Calculated properties

| Crystal | Space group | System | Method | Remark | Result | measured |
|---|---|---|---|---|---|---|
| CoInSi | P21/m | - | HSE06 hybrid DFT | - | mean atomic volume 15.2 Å³ per atom | - |
| Cs2Ge2TeSeS4 | P1 | - | r2SCAN meta-GGA | - | ε(0) 7.1 | - |
| ScZr2N3 | P-3m1 | - | HSE06 hybrid DFT | - | ΔHf -1.95 eV atom⁻¹ | - |
| NbRhIr2 | P4/mmm | - | HSE06 hybrid DFT | - | DOS near EF (about ±0.2 eV) 0.274 states/eV per atom; Fermi-surface average of vF 7.769 10⁵ m/s; Hill-averaged shear modulus GH 216.4 GPa; modulus of elasticity (Hill average) 534.0 GPa; elastic tensor component C11 559.8 GPa; elastic tensor component C12 210.9 GPa | - |
| ordered La2Al2Se0.5S0.5 | #12 | - | GGA-PBEsol | without LO-TO splitting | highest Γ-point phonon frequency 410 1/cm | - |
| Na2TlBiIBr5 | P1 | - | PBEsol+D3(BJ) | doubtful: it includes the strain energy of another functional's geometry | ΔHf -1.25 eV atom⁻¹ | - |
| NaCeSe2 | #166 | - | DFT-LDA | - | mean atomic volume 25.4 Å³ per atom | - |
| Au2AgNiIn2 | P-4m2 | - | GGA-PBEsol | without LO-TO splitting | highest Γ-point phonon frequency 177 1/cm | - |
| LaLuCu2O2Te2 | P4mm | - | MACE-MPA-0 (machine-learned potential) | - | mean atomic volume 19.6 Å³ per atom | - |
| Zr2Ni2Sn | #65 | - | HSE06 hybrid DFT | - | ΔHf -0.58 eV atom⁻¹ | - |
| YRuRh2C | P4/mmm | - | GGA-PBEsol | - | ΔHf -0.42 eV atom⁻¹ | - |
| Mo2RuNi | #65 | - | r2SCAN+rVV10 | - | DOS near EF (about ±0.2 eV) 0.726 states/eV per atom; Fermi-surface average of vF 4.479 10⁵ m/s | - |
| WB | #63 | same cell size and shape as CrB | DFT-LDA | - | calculated electronic band gap 0.00 eV | unstrained WB (I41/amd): band gap = 0 eV (a metal, no gap) |
| Cs2RbMg3H9 | #166 | - | MACE-MPA-0 (machine-learned potential) | - | mean atomic volume 16.4 Å³ per atom | - |
| ordered In0.2Ga0.8P | #160 | - | r2SCAN meta-GGA | - | mass per unit volume 4.274 g cm⁻³; mean distance to the closest neighbouring atom 2.373 Å; a 3.916 Å; c-axis length 48.15 Å; average distance from the P site to its 4 nearest neighbors 2.403 Å | - |
| ordered In0.6Ga0.4P | #119 | - | r2SCAN meta-GGA | without LO-TO splitting | highest Γ-point phonon frequency 359 1/cm | - |
| PdCu5 | #65 | - | GGA-PBEsol | - | ΔHf -0.06 eV atom⁻¹ | - |
| SrO2 | #71 | - | r2SCAN meta-GGA | - | mean atomic volume 15.3 Å³ per atom | SrO2 (I4/mmm): volume = 13.76 Å³/atom (diffraction) |
| AgNi4Sn | F-43m | - | rMS-RPBEl | - | mean atomic volume 13.1 Å³ per atom | - |
| MnCo2Zn4 | #166 | - | GGA-PBEsol | - | DOS near EF (about ±0.2 eV) 0.475 states/eV per atom; spin polarization ratio near the Fermi energy 15.30 %; largest single-site spin moment (m_max) 2.900 Bohr magnetons | - |
| CsRb2Au3Bi2 | #166 | - | HSE06 hybrid DFT | - | calculated smallest direct gap 1.571 eV | - |
| HfTiMoPt | I4/mmm | - | rev-vdW-DF2 | - | DOS near EF (about ±0.4 eV) 0.682 states/eV per atom | - |
| ordered Hf0.75Zr0.25C | #123 | - | r2SCAN meta-GGA | - | DOS near EF (about ±0.2 eV) 0.125 states/eV per atom | - |
| Ba3Mg2Cu2As4 | #164 | - | GGA-PBEsol | - | bulk modulus B 54 GPa | - |